| Crystal | Symmetry | System | Method | Remark | Result | measured |
|---|---|---|---|---|---|---|
| trigonal Sn3SeTe2 | No. 156 | - | PBEsol | - | volume 29.4 A^3/atom | - |
| monoclinic Cd2KCsSPo2 | No. 8 | - | HSE06 | - | volume 38.0 A^3/atom | - |
| tetragonal HgZr2ScN | No. 123 | - | PET-OMat-S (machine-learned potential) | - | formation energy from the elements -0.97 eV/atom | - |
| monoclinic barium bismuthate | No. 12 | +1% biaxial strain in the (001) plane | PBEsol | - | lowest Γ-point phonon frequency excluding acoustic modes (imaginary reported as negative) 38.51 1/cm | - |
| orthorhombic Ru5Ti2W | No. 42 | - | HSE06 | doubtful: it relaxed to a cell whose proportions differ from the given one's by over 8% | volume 14.2 A^3/atom | - |
| tetragonal SrGe2Bi | No. 123 | - | LAK | doubtful | average vF 5.724 10⁵ m/s | - |
| SrAu2PdGe | Imm2 | - | PET-MAD-S 1.6 (machine-learned potential) | doubtful: it relaxed to a cell whose proportions differ from the given one's by over 8% | bulk modulus B0 85 GPa | - |
| rhombohedral GeSi8C | No. 160 | at 4 GPa | SG4 | - | volume 17.4 A^3/atom | - |
| orthorhombic W4TaMo | No. 65 | - | TPSS | - | near-Fermi-level density of states (DOS, window half-width ≈ 0.2 eV) 0.392 states/eV per atom | - |
| tetragonal In2ZnLa3 | No. 123 | +1.5% biaxial strain in the (001) plane | HSE06 | - | lowest Γ-point phonon frequency excluding acoustic modes (imaginary reported as negative) 59.25 1/cm | - |
| rhombohedral GaCo2La | No. 166 | - | MACE-MPA-0 (machine-learned potential) | doubtful: it relaxed to a cell whose proportions differ from the given one's by over 8% | elastic constant C44 21.46 GPa; Hill-averaged Poisson ratio 0.309; isotropic aggregate VP 4.290 km/s; speed of sound (shear waves, polycrystal) 2.257 km/s; θD from the mean sound velocity 283.6 K | - |
| rhombohedral BaSbO3 | No. 148 | -2.25% biaxial strain in the (11-20) plane | GW (G0W0 from r2SCAN) | - | computed minimum direct band gap 2.912 eV | unstrained BaSbO3 (breathing-distorted cubic perovskite, Fm-3m): smallest direct gap 2.54 eV (powder, 300 K, diffuse reflectance spectroscopy) |
| hexagonal LaCsS2 | No. 194 | - | PBEsol | - | electron effective mass m* 0.60 m₀ | - |
| hexagonal VTaB4 | No. 191 | - | r²SCAN | - | bulk modulus B0 303 GPa | - |
| orthorhombic B4P3Sb | No. 38 | - | GFN1-xTB (tight binding) | - | volume 13.1 A^3/atom | - |
| orthorhombic Ti5Ge | No. 65 | - | HSE06 | - | computed E_gap 0.00 eV | - |
| NaLi2BiBr6 | R-3 | - | HSE06 | - | computed minimum direct band gap 4.357 eV; hole effective mass mh* harmonically averaged over directions 2.400 m₀ | - |
| rhombohedral ordered Ge0.375Si0.625 | No. 160 | +1.6% uniaxial strain along [0001], other dimensions held | PET-OMAD-S (machine-learned potential) | - | energy relative to the unstrained structure 2.499 meV atom⁻¹; tension-positive uniaxial stress 2.395 GPa | - |
| orthorhombic ordered TiPtGe0.75Si0.25 | No. 38 | - | PET-OMAD-S (machine-learned potential) | - | polycrystalline shear modulus in the Voigt-Reuss-Hill approximation 61.00 GPa; Young's modulus (Voigt–Reuss–Hill average) 162.2 GPa; Hill-averaged Poisson ratio 0.330; isotropic aggregate VP 4.936 km/s; speed of sound (shear waves, polycrystal) 2.488 km/s; θD from the mean sound velocity 322.4 K | - |
| TiIr | Cmmm | - | GAM | - | speed of sound (shear waves, polycrystal) 2.743 km/s; θD from the mean sound velocity 370.2 K | - |
| tetragonal PdBaN | No. 131 | - | MACE-MPA-0 (machine-learned potential) | - | polycrystalline shear modulus in the Voigt-Reuss-Hill approximation 26.86 GPa; Young's modulus (Voigt–Reuss–Hill average) 70.34 GPa; elastic constant C11 130.1 GPa; elastic constant C12 44.33 GPa; elastic constant C13 32.29 GPa; elastic constant C33 88.03 GPa | - |
| trigonal ordered Mg0.5Cd0.5S0.5Se0.5 | No. 156 | at 1 GPa | LDA | - | volume 24.1 A^3/atom | - |
| tetragonal ordered Ta0.5Nb0.5Pd | No. 123 | - | TPSS | - | formation energy from the elements -0.30 eV/atom | - |
| hexagonal SnTi2 | No. 194 | +3% biaxial strain in the (0001) plane | LDA | - | near-Fermi-level density of states (DOS, window half-width ≈ 0.2 eV) 0.662 states/eV per atom; energy relative to the unstrained structure 27.69 meV atom⁻¹; mean in-plane stress (negative in compression) 8.599 GPa | - |